## orthorhombic Sm<sub>3</sub>Ru (space group #62)
r2SCAN results
elastic constant C<sub>11</sub>: 90.8 GPa
elastic constant C<sub>12</sub>: 43.6 GPa
elastic constant C<sub>13</sub>: 44.5 GPa
elastic constant C<sub>22</sub>: 74.6 GPa
elastic constant C<sub>23</sub>: 37.6 GPa
elastic constant C<sub>33</sub>: 74.8 GPa

## tetragonal EuZnAsF (space group #129)
r2SCAN results
occupation n_4s per As atom: 1.6
band center ε_4s − E<sub>VBM</sub> of occupied As states: -11.78 eV
occupation n_4p per As atom: 4.3
band center ε_4p − E<sub>VBM</sub> of occupied As states: -3.58 eV
occupation n_2p per F atom: 5.5
band center ε_2p − E<sub>VBM</sub> of occupied F states: -7.33 eV

## tetragonal Hf<sub>4</sub>FeP (space group #124)
r2SCAN results
Drude plasma energy ħΩ_p: 2.83 eV
rms band velocity at the Fermi level: 2.83 ×10⁵ m/s
λ × ρ<sub>0</sub>: 20.3 ×10⁻¹⁶ Ω m²
ω<sub>p</sub>,min: 2.15 eV
maximum plasma energy ħω_p: 3.85 eV
ρλ product along the best axis: 13.0 ×10⁻¹⁶ Ω m²

## monoclinic Ca<sub>3</sub>RhZn<sub>3</sub> (space group #12)
r2SCAN results
E<sub>f</sub>: -0.36 eV/atom

## orthorhombic Pb<sub>2</sub>CdS<sub>3</sub> (space group #44)
r²SCAN shifted to the HSE06 gap + SOC results
refractive index extrapolated to infinite wavelength: 3.50
high-frequency dielectric constant ε<sub>∞</sub>: 12.3
refractive index at a wavelength of 589 nm: 4.25
optical anisotropy Δn in the long-wavelength limit: 0.196
optical birefringence at 589 nm: 0.134
optical absorption edge at 1 μm⁻¹ (direct transitions only): 1.08 eV

## Pb₂US₄ (space group Pbam, #55)
r²SCAN+rVV10 results
E<sub>f</sub>: -1.13 eV/atom

## hexagonal ScHfAu<sub>2</sub>Ga<sub>2</sub> (space group #187)
r2SCAN results
occupation n_4s per Ga atom: 1.2
DOS-weighted average of E − E<sub>F</sub> over occupied Ga 4s states: -7.16 eV
occupation n_4p per Ga atom: 2.6
DOS-weighted average of E − E<sub>F</sub> over occupied Ga 4p states: -3.32 eV

## tetragonal Hf<sub>4</sub>RhAg (space group #123)
r2SCAN results
remark: metallic, and in good metals electrons carry most of the heat
electronic thermal conductivity from the Wiedemann–Franz law at room temperature: 34 W/m-K
bulk modulus divided by modulus of rigidity: 2.26
compressional wave velocity: 4.07 km s⁻¹
shear-wave speed c<sub>s</sub>: 2.15 km s⁻¹
v<sub>m</sub>: 2.40 km s⁻¹
Debye temperature θ<sub>D</sub>: 265 K
theoretical minimum κ<sub>L</sub>: 0.64 W/m-K

## cubic Ba<sub>2</sub>MgRuO<sub>6</sub> (space group #225)
r2SCAN results
occupation n_5p per Ba atom: 5.9
DOS-weighted average of E − E<sub>F</sub> over occupied Ba 5p states: -10.82 eV
occupation n_4d per Ru atom: 5.5
DOS-weighted average of E − E<sub>F</sub> over occupied Ru 4d states: -4.85 eV
occupation n_2p per O atom: 5.1
DOS-weighted average of E − E<sub>F</sub> over occupied O 2p states: -2.64 eV

## orthorhombic MoRhPt<sub>2</sub> (space group #25)
r2SCAN results
average volume per atom: 14.8 Å³ per atom

## orthorhombic La<sub>2</sub>MgGa (space group #63)
r2SCAN results
E<sub>f</sub>: -0.43 eV/atom

## monoclinic Fe(NH<sub>3</sub>)<sub>2</sub>PO<sub>4</sub> (space group #14)
r²SCAN+U results
distance between the nearest nitrogen and hydrogen atoms: 1.01 Å
distance between the nearest phosphorus and oxygen atoms: 1.54 Å
distance between the nearest iron and oxygen atoms: 1.99 Å

## Cs2CeP2S7 (space group C2)
HSE06 results
calculated direct gap E<sub>g</sub>^dir: 3.34 eV

## orthorhombic Cr<sub>2</sub>NiPt<sub>6</sub> (space group #69)
r2SCAN results
incompressibility: 229 GPa

## triclinic Ba<sub>6</sub>Co<sub>25</sub>S<sub>27</sub> (space group #2)
r2SCAN results
elastic constant C<sub>44</sub>: 36.9 GPa
elastic constant C<sub>55</sub>: 36.6 GPa
elastic constant C<sub>66</sub>: 35.2 GPa
elastic constant C<sub>14</sub>: -0.2 GPa
elastic constant C<sub>15</sub>: -0.6 GPa
elastic constant C<sub>16</sub>: -1.9 GPa

## Ca<sub>3</sub>Cr<sub>2</sub>Si<sub>3</sub>O<sub>12</sub> garnet
r²SCAN+U results
incompressibility: 161 GPa
experimental value: bulk modulus 164.2 GPa (polycrystal, 300 K, X-ray compression)